Q: What does rSCAN give for Br2ClCuNa2 (P3m1)?
A: The computed smallest direct gap is 1.842 eV.

Q: What does WC give for a sheet of PbSnO2?
A: The electron affinity χ is 1.99 eV.

Measurements on Mg3P2 (Pn-3m) find a volume of 20.75 Å³/atom (diffraction).
Task: estimate the SevenNet-0 (machine-learned potential) result for Mg3P2 (Pn-3m).
Answer: volume per atom 22.1 Å^3/atom

Task: estimate the PBE0 result for AlInN3Y (P2_1).
Answer: computed Eg 3.91 eV

In the lab, unstrained BaTiO3 (tetragonal, P4mm) shows a smallest direct gap of 3.05 eV (single crystal, 298 K, from k^2 extrapolation, optical absorption edge).
Q: What does HSE03 give for tetragonal BaTiO3 (P4mm) (-1.2% biaxial strain in the (001) plane)?
A: The computed smallest direct gap is 3.694 eV.

When unstrained Sb2Te3 (rhombohedral layered tetradymite type, R-3m) is measured, the highest zone-centre phonon is 165.3 cm⁻¹ (single crystal, 300 K, Raman spectroscopy).
Task: estimate the PET-MAD-S 1.6+D3(BJ) (machine-learned potential) result for Sb2Te3 (R-3m) (-1% biaxial strain in the (0001) plane) (remark: without LO-TO splitting).
Answer: highest optical phonon frequency at Γ 183 cm-1

Task: estimate the HSE06 result for Sb2Se2Te (R-3m).
Answer: computed smallest direct gap 0.417 eV

Task: estimate the MACE-MPA-0 (machine-learned potential) result for Hg2SeTe (P3m1) (on the lattice of Cd2SeTe) (remark: without LO-TO splitting).
Answer: highest optical phonon frequency at Γ 139 cm-1

Task: estimate the HSE06 result for a nanosheet of PbSe (+1% biaxial strain in its plane).
Answer: electron affinity χ 3.02 eV

Q: What does rigid-ion Morse (force field) give for Mg3Zn4O7 (R3m) (R3m order with 29% unlike pairs) (remark: without LO-TO splitting)?
A: The highest optical phonon frequency at Γ is 715 cm-1.

Task: estimate the PBE result for GeSiO4 (Cmmm).
Answer: lowest zone-centre optic mode frequency (negative when imaginary) 184.9 cm-1 and ⟨ε∞⟩ 3.941

Q: What does rVV10 give for Mn2CoNi (Pmmm) (at 12 GPa)?
A: The average DOS within approximately ±0.4 eV of the Fermi level is 1.276 states/eV per atom, the spin polarization near the Fermi level is 0.63 % and the largest single-site spin moment (m_max) is 1.985 μB.

Task: estimate the PET-OMat-S (machine-learned potential) result for MnNaO2 (C2/m) (on the lattice of NaNiO2).
Answer: Hill-averaged shear modulus GH 79.61 GPa, Young's modulus (Voigt–Reuss–Hill average) 201.4 GPa, Poisson's ratio (Hill) 0.265, vL (polycrystal) 7.473 km s⁻¹, S-wave velocity of the polycrystalline material 4.224 km s⁻¹ and Debye temperature (elastic) 644.4 K

Measurements on InP (F-43m) find a volume of 25.27 Å³/atom (diffraction).
Task: estimate the PBE result for InP (P63/mmc).
Answer: volume per atom 21.6 Å^3/atom

Task: estimate the PET-OMat-S+D3(BJ) (machine-learned potential) result for Mo4SSe3Te4 (P3m1).
Answer: heat of formation -0.49 eV atom⁻¹

Q: What does PET-MAD-S 1.6 (machine-learned potential) give for Sn3Ge3N8 (R3)?
A: The heat of formation is 0.11 eV atom⁻¹.

Q: What does MACE-MPA-0 (machine-learned potential) give for In2GaAlSe6 (P-6m2)?
A: The bulk modulus K is 58 GPa.

Task: estimate the LDA result for S2Sc2Se (P-3m1).
Answer: volume per atom 25.7 Å^3/atom

Q: What does GFN1-xTB (tight binding) give for InN?
A: The lowest zone-centre optic mode frequency (negative when imaginary) is 67.90 cm-1.

Q: What does PBE give for a nanosheet of S2Ti?
A: The electron affinity χ is 5.72 eV.

Q: What does PBE give for HfZr3C4 (C2/m) (-3% biaxial strain in the (010) plane)?
A: The volume per atom is 12.4 Å^3/atom.

Q: What does r²SCAN give for a nanosheet of MoS3SeW?
A: The cell parameter a is 3.219 Å, the cell parameter along the b axis is 5.567 Å, the ⟨dNN⟩ is 2.423 Å and the thickness t measured between outermost atomic centres is 3.263 Å.

Q: What does PBE give for Nb2RuIrO8 (Cmmm)?
A: The average DOS within approximately ±0.4 eV of the Fermi level is 0.477 states/eV per atom, the spin polarization near the Fermi level is -24.38 % and the largest single-site spin moment (m_max) is 0.619 μB.

Task: estimate the PET-MAD-S 1.6 (machine-learned potential) result for Sn2GeSi7 (Imm2).
Answer: volume per atom 23.0 Å^3/atom